According to DFT (PBEsol), O$_{4}$SiSn (Cmmm) (-3% biaxial strain parallel to (001)) has a volume of 9.6 Å³ per atom.
According to DFT (PBEsol), CLaO (C2/m) has a volume of 16.7 Å³ per atom.
At the HSE06 hybrid DFT level, MgCd7SSe7 (P3m1) (-0.5% biaxial strain in the (0001) plane) shows a volume of 28.1 Å³ per atom.
At the HISS level, AsGaInSb (P4/nmm) shows a volume of 23.6 Å³ per atom.
According to DFT (PBEsol), Sr2RuH6 (Fm-3m) (+3% biaxial strain in the (001) plane) has a volume of 12.4 Å³ per atom. When unstrained Sr2RuH6 (Fm-3m) is measured, the volume is 12.19 Å³/atom (diffraction).
According to rev-vdW-DF2, YBiS2Se (P2/m) has a volume of 26.9 Å³ per atom.
At the DFT (PBEsol) level, BaO$_{6}$Ru$_{2}$ (P-31m) shows a volume of 14.5 Å³ per atom.
According to PET-OMat-S+D3(BJ) (machine-learned potential), BCl (P4$_{2}$/nmc) (at 1 GPa) has a volume of 19.9 Å³ per atom. Experiment gives BCl (P42/nmc) at ambient pressure a volume of 22.29 Å³/atom (diffraction).
According to DFT-LDA, LiNbO3-type ZnTiO3 (R3c) (+3% biaxial strain in the (0001) plane) has a volume of 10.2 Å³ per atom.
According to r2SCAN meta-GGA, Pb3SSe2 (P-3m1) has a volume of 28.5 Å³ per atom.
According to SevenNet-l3i5 (machine-learned potential), MgS$_{4}$Zn$_{3}$ (P-4m2) has a volume of 20.9 Å³ per atom.
According to HSE06 hybrid DFT, AlH$_{3}$K$_{3}$Sb$_{3}$Sc$_{2}$ (R3) has a volume of 28.5 Å³ per atom.
At the GFN1-xTB (tight binding) level, AsB$_{3}$N$_{2}$ (R32) (remark: doubtful: it relaxed to a cell whose proportions differ from the given one's by over 8%) shows a volume of 12.0 Å³ per atom.
According to MACE-MPA-0 (machine-learned potential), Mg5NbO6 (C2/m) has a volume of 10.2 Å³ per atom.
According to DFT (PBEsol), As$_{3}$Ga$_{5}$PSb (R3m) has a volume of 23.3 Å³ per atom.
At the AM05 level, MgZr (P-3m1) shows a volume of 22.6 Å³ per atom.
At the WC level, zinc-blende aluminium arsenide (F-43m) shows a volume of 22.9 Å³ per atom. In the lab, AlAs (F-43m) shows a volume of 22.67 Å³/atom (diffraction).
At the WC level, AgCuHgSnTe$_{4}$ (I-4) shows a volume of 31.1 Å³ per atom.
At the HISS level, Al$_{2}$O$_{5}$SSi$_{2}$ (Cm) shows a volume of 11.6 Å³ per atom.
At the DFT (PBEsol) level, CaCs$_{2}$O$_{8}$S$_{2}$ (R-3m) shows a volume of 15.9 Å³ per atom.
According to DFT (PBEsol), AgB$_{4}$Ba$_{2}$Ir$_{2}$Rh (C222) has a volume of 17.3 Å³ per atom.
According to r2SCAN meta-GGA, GeMo$_{2}$Sb$_{2}$Si (P-4m2) has a volume of 17.9 Å³ per atom.
According to r²SCAN+rVV10, BiSb3Se4Te2 (Pm) has a volume of 29.6 Å³ per atom.
At the DFT (PBEsol) level, Zn4Se3S (P-43m) shows a volume of 21.6 Å³ per atom.
According to DFT-LDA, Au$_{3}$BiSbSn (Cmcm) has a volume of 22.9 Å³ per atom.
At the DFT (PBEsol) level, KLi$_{2}$RbSe$_{2}$ (P4mm) (-3% biaxial strain parallel to (110)) shows a volume of 23.8 Å³ per atom.
At the DFT (PBEsol) level, C$_{5}$Mo$_{2}$W$_{3}$ (P-6m2) shows a volume of 10.2 Å³ per atom.
At the PBEsol+D3(BJ) level, HgSeTe$_{3}$Zn$_{3}$ (R3m) shows a volume of 27.8 Å³ per atom.
At the DFT (PBEsol) level, Ga5Al3Sb4As4 (Amm2) (+1.5% uniaxial strain along [100]) shows a volume of 25.9 Å³ per atom.
According to DFT (PBEsol), AuBiS$_{2}$ (R-3m) (-1.5% biaxial strain parallel to (0001)) has a volume of 27.6 Å³ per atom.
According to PET-OMAD-S (machine-learned potential), C15b Cu$_{4}$MgSn (+2% biaxial strain parallel to (001)) has a volume of 14.4 Å³ per atom.
At the HISS level, D022 vanadium trialuminide (+0.5% biaxial strain parallel to (110)) shows a volume of 14.3 Å³ per atom.